First-principles data

crystal	symmetry	case	lab value	theory	remark	result
TaNbPN	P1, #1	-	-	PBE	doubtful: it includes the strain energy of another functional's geometry	formation energy -0.82 eV per atom
YHfZr₂	P3m1, #156	-	-	PBE	-	lattice constant a 3.306 Å; lattice constant c 31.63 Å
beta-trisilicon tetranitride	-	-	formation enthalpy -828 kJ/mol, or -1.226 eV/atom (powder, 298.15 K, fluorine combustion calorimetry)	PBEsol	doubtful: it includes the strain energy of another functional's geometry	formation energy -1.26 eV per atom
Li2Ga	-	(010) film, about 9 Å thick, with Zn for the outermost Li	-	PBEsol	-	mean distance to the nearest neighbour 2.624 Å; height between the outermost atoms 7.776 Å; distance from a replaced site to the nearest atom of the rest of the film 2.621 Å
YAlO₃ (yttrium monoaluminate)	-	(11-20) film, about 11 Å thick (on the ordered crystal's own axes), with Se for the outermost O	-	LDA	-	ionization energy 7.07 eV
NaZnP(100) surface	P4/nmm, #129	8.0 Å film	-	PBE+D3(BJ)	-	ionization energy 3.60 eV
In5GaP4As2	P1	neutral As vacancy (next to 4 In), 24-atom cell	-	RPBE	doubtful	net spin moment of the cell 0.211 μB; largest spin moment on one atom 0.050 μB
CdI2-type platinum(IV) selenide	-	sheet, 1 layer	-	PBE+D3(BJ)	-	cleavage energy 0.66 J/m²
ordered Mg₀.₅Zn₀.₅O	R3̄m, #166	neutral Mg-on-Zn antisite, under +2.4% of biaxial strain in the (0001) plane ({111} on the underlying cubic axes), 28-atom cell	Mg0.5Zn0.5O (alloy): band gap 4.5 eV (film)	PBEsol	-	calculated widest gap near the Fermi level 2.549 eV; calculated gap between filled and empty levels 2.549 eV
24H-cadmium diiodide	-	sheet, 2 layers	-	SCAN	-	electron affinity 3.86 eV
SnGe₄Si(112̄0) surface	P3m1, #156	8.2 Å film, hydrogen-capped	-	PBEsol	-	electron affinity 3.56 eV
ordered Zr₀.₅Ti₀.₅Si	Pmc2₁, #26	neutral Zr monovacancy, 32-atom cell, from the pure elements	-	PET-OMat-S (machine-learned potential)	-	formation energy 3.43 eV
ordered Mg₀.₇₅Zn₀.₂₅S₀.₅Te₀.₅	Cmm2, #35	neutral S interstitial, 32-atom cell, from the pure elements	-	PET-OMat-S (machine-learned potential)	-	formation energy 0.32 eV
CoNi4Al2Si3	Amm2	-	-	PBEsol	-	volume 11.1 Å³ per atom
RuPdSi₄(112̄0) surface	R3̄m, #166	6.0 Å film	-	PBE	doubtful: it includes the strain energy of another functional's geometry	surface energy 1.16 J/m²
Co₂NiSi₆	C2/m, #12	-	-	r2SCAN	-	lattice constant a 5.326 Å; lattice constant b 5.326 Å; lattice constant c 8.426 Å